formula & symmetry & method & result & expt. \\
\hline
ordered Cs$_{0.5}$Na$_{2.5}$As & No. 71 & r²SCAN+rVV10 & enthalpy of formation -0.50 eV/atom & - \\
BeF$_{6}$Pb$_{2}$ & No. 164 & HSE06 & cell volume per atom 12.4 Å³ per atom & - \\
HfPt$_{5}$Zn$_{2}$ & No. 139 & r2SCAN & computed energy band gap 0.00 eV & - \\
AuBe & No. 198 & PBE & elastic shear modulus 45 GPa; Young's modulus 122 GPa & - \\
EuSi(PO4)2 & P-3 & r2SCAN & enthalpy of formation -2.77 eV/atom & - \\
Cs$_{2}$I$_{6}$LiRu & No. 164 & r²SCAN+rVV10 & ρ$_{calc}$ 5.00 g/cc; energy above the convex hull of competing phases 2 meV per atom; cohesive energy of the solid 2.91 eV/atom & - \\
smithsonite (ZnCO3) & R-3c & r2SCAN & ρ$_{calc}$ 4.46 g/cc; energy above the convex hull of competing phases -99 meV per atom & density = 4.4 g/cm³ (hexagonal, 293 K) \\
C$_{5}$Ni$_{2}$Os$_{4}$Ta$_{9}$ & No. 139 & r2SCAN & cell volume per atom 13.0 Å³ per atom & - \\
CaCoN & No. 131 & r2SCAN & cell volume per atom 14.9 Å³ per atom & - \\
Sb$_{2}$Ti & No. 140 & r2SCAN & elastic shear modulus 55 GPa; Young's modulus 139 GPa & - \\
AlCs$_{2}$F$_{6}$Na & No. 225 & PBE0 & cell volume per atom 16.2 Å³ per atom & AlCs2F6Na (R-3m): volume = 16.42 Å³/atom (diffraction) \\
zinc-blende MnO & - & r²SCAN+U & enthalpy of formation -1.97 eV/atom & MnO (manganosite, Fm-3m): formation enthalpy = -385.22 kJ/mol (298 K, calorimetry) \\